Simulation summary

Crystal & Symmetry & Method & Formation energy from the elements [eV/atom] & measured \\
\hline
Cs$_{2}$Mo$_{3}$Se$_{3}$Te$_{3}$W$_{3}$ & P$\bar{6}$, no. 174 & r2SCAN+rVV10 & -0.62 & - \\
F$_{4}$KMo & P2$_{1}$/c, no. 14 & DFT (r2SCAN) & -2.80 & - \\
BrI$_{2}$Li$_{2}$Rb & Pnma, no. 62 & r2SCAN+rVV10 & -1.57 & - \\
Ba$_{4}$Ga$_{10}$Sn$_{13}$ & I$\bar{4}$3m, no. 217 & DFT (r2SCAN) & -0.36 & - \\
Ca$_{3}$Ga$_{4}$O$_{9}$ & Cmm2, no. 35 & DFT (r2SCAN) & -2.57 & - \\
Ag$_{4}$Li$_{2}$SeTe$_{2}$ & P$\bar{3}$m1, no. 164 & r2SCAN+D4 & -0.45 & - \\
InS$_{6}$Sb$_{3}$ & P2$_{1}$/m, no. 11 & r2SCAN+rVV10 & -0.40 & - \\
ZrSeS2 & P21/m & r2SCAN+rVV10 & -1.39 & - \\
GaReSi & P4/nmm, no. 129 & DFT (r2SCAN) & -0.33 & - \\
Cl$_{2}$MgS$_{2}$Se$_{4}$Sn$_{3}$ & P$\bar{3}$m1, no. 164 & r2SCAN+rVV10 & -0.90 & - \\
SSb$_{4}$SeSr$_{8}$ & I$\bar{4}$, no. 82 & r2SCAN+rVV10 & -1.56 & - \\
Ag$_{5}$Li$_{3}$P$_{8}$Si$_{4}$ & P2, no. 3 & DFT (r2SCAN) & -0.30 & - \\
chalcopyrite MgSnAs2 & I-42d & r2SCAN+rVV10 & -0.40 & - \\
Sn3GeTe4 & R3m & r2SCAN+rVV10 & -0.21 & - \\
Cu2ZnNiO4 & P4122 & r2SCAN+U & -1.09 & - \\
BiCaNa & F$\bar{4}$3m, no. 216 & DFT (r2SCAN) & -0.83 & - \\
Al$_{3}$MgN$_{3}$O & Pmn2$_{1}$, no. 31 & DFT (r2SCAN) & -1.85 & - \\
Zr2InC MAX phase & P63/mmc & DFT (PBEsol) & -0.78 & - \\
B1 SSc & - & DFT (PBEsol) & -2.01 & formation enthalpy -413 kJ/mol (powder, 298 K, mass-loss Knudsen effusion) \\
Bi$_{2}$O$_{7}$Pb$_{2}$ & Ima2, no. 46 & DFT (r2SCAN) & -1.07 & - \\
Cs$_{5}$NiO$_{6}$ & P$\bar{1}$, no. 2 & r2SCAN+U & -1.20 & - \\
Cu$_{2}$O$_{11}$Ta$_{4}$ & C2/c, no. 15 & r2SCAN+U & -2.71 & - \\
NTe$_{2}$Ti$_{2}$ & I4/mmm, no. 139 & r2SCAN+D4 & -1.12 & - \\
AlSe$_{8}$Ta$_{4}$ & F$\bar{4}$3m, no. 216 & r2SCAN+rVV10 & -0.93 & - \\
SnSb5Te4 & I4/mmm & r2SCAN+rVV10 & 0.00 & - \\
O$_{3}$RaTc & P6$_{3}$/mmc, no. 194 & DFT (r2SCAN) & -2.33 & - \\
N$_{2}$Sr & I4/mmm, no. 139 & r2SCAN+rVV10 & -0.73 & - \\
InPtSb & F$\bar{4}$3m, no. 216 & r2SCAN+rVV10 & -0.45 & - \\
Be6B2S & Immm & DFT (r2SCAN) & -0.14 & - \\
HgIn$_{2}$S$_{2}$ & P$\bar{3}$m1, no. 164 & hybrid DFT (HSE06) & -0.45 & - \\
Cs2Rb4O & I41/acd & DFT (PBEsol) & -0.43 & - \\
OV & Cmcm, no. 63 & r2SCAN+U & -2.11 & OV (face-centred cubic, Fm-3m): formation enthalpy -431.8 kJ/mol (298 K) \\